{"formula": "SrGa6", "sg": "P4/mmm", "xc": "r²SCAN+SOC", "enthalpy of formation [eV atom⁻¹]": -0.3}
{"formula": "Ti3CuAl2", "sg": "P2/m, #10", "xc": "PBEsol", "remark": "without LO-TO splitting", "maximum zone-center phonon frequency (no LO-TO splitting) [1/cm]": 359}
{"formula": "CaY2SnO6", "sg": "R3, #146", "case": "(10-10) plane strained biaxially by +4.5%", "xc": "LDA", "average volume per atom [Å^3/atom]": 14}
{"formula": "InGaSTe", "sg": "P-3m1, #164", "case": "(0001) plane strained biaxially by -1%", "xc": "BEEF-vdW", "frequency of the lowest Γ-point optical mode (negative values denote imaginary frequencies) [1/cm]": 17.80}
{"formula": "Zr2Si3", "sg": "Fdd2, #43", "xc": "r2SCAN", "ρ(300 K) [μΩ-cm]": 80}
{"formula": "alumina", "sg": "P63/mmc, #194", "xc": "LDA", "frequency of the lowest Γ-point optical mode (negative values denote imaginary frequencies) [1/cm]": 157.1}
{"formula": "mercury peroxide", "sg": "Pa-3, #205", "experiment": "HgO2 (Pbca): volume 14.62 Å³/atom (diffraction)", "xc": "PBEsol", "average volume per atom [Å^3/atom]": 14}
{"formula": "RuCo3", "sg": "R-3m, #166", "xc": "HSE06", "calculated band gap [eV]": 0.0}
{"formula": "CdAl2Te4", "sg": "P-42m, #111", "xc": "PET-MAD-S 1.6 (machine-learned potential)", "bulk modulus B [GPa]": 33}
{"formula": "YRu2GeSi", "sg": "I4mm, #107", "xc": "r2SCAN", "mean density of states in a window of roughly ±0.2 eV centred on E_F [states/eV per atom]": 0.466, "isotropically averaged Drude plasma energy [eV]": 4.467, "Drude ħω_p (ab-plane component) [eV]": 3.954, "ħω_p,c [eV]": 5.346, "orientationally averaged ρλ figure of merit [10⁻¹⁶ Ω m²]": 14.43, "basal-plane resistivity scaling figure of merit (ρ_0λ) [10⁻¹⁶ Ω m²]": 17.79}
{"formula": "CdZnSi2P4", "sg": "I-4, #82", "xc": "r²SCAN+SOC", "enthalpy of formation [eV atom⁻¹]": -0.3}
{"formula": "Pb4F4I3Br", "sg": "I4mm, #107", "xc": "vdW-DF3-opt1", "enthalpy of formation [eV atom⁻¹]": -1.8}